| crystal | space group | case | observed | theory | remark | magnetic moment [μB/atom] |
|---|---|---|---|---|---|---|
| V2SbAsS6 | Cm | - | - | DFT (LDA) | - | 0.40 |
| EuFe4Ge2 | P42/mnm | - | - | PBE+U | - | 0.27 |
| CoPd3 | P4/mmm | at 4 gigapascals | CoPd3 (alloy, Fm-3m) at ambient pressure: saturation moment per atom 0.85 μB (magnetic induction) | DFT (r2SCAN) | - | 0.77 |
| Co2InCu | Cm | in the unit cell of Co2AgCu | - | BLYP | - | 0.57 |
| KYMnO4 | Pbcm | - | - | DFT (r2SCAN) | - | 0.43 |
| alpha-FeSO4 | Cmcm | +1.2% uniaxial strain along [100] | - | DFT (PBE) | - | 0.67 |
| WCo2 | I4/mmm | - | - | DFT (PBE) | - | 0.75 |
| Ru4GeSi | P-6m2 | at 6 GPa | - | DFT (PBE) | doubtful | 0.20 |
| Lu3Ni6Si2 | Im-3m | - | - | DFT (PBE) | - | 0.00 |
| Co2CuAl2 | R-3m | - | - | DFT (PBE) | doubtful | 0.51 |
| VMn7C2 | P4/mmm | - | - | vdW-DF-C09 | doubtful | 0.00 |
| MgNiFe4O8 | F-43m | - | MgNiFe4O8 (alloy, Fd-3m): saturation moment per atom 0.2132 μB (nanostructure, 5 K, SQUID saturation magnetization) | DFT (PBEsol) | doubtful | 0.43 |
| VReTe4 | P-6m2 | at 0.5 GPa | - | rVV10 | - | 0.17 |
| K2Ta4Cr2O13 | C2/m | - | - | DFT (r2SCAN) | - | 0.38 |
| FeAl2O4 | Fd-3m | - | - | rSCAN | - | 0.00 |
| MnFe2 | P-3m1 | under biaxial strain of +1.5% in the (0001) plane | - | revTPSS | - | 1.78 |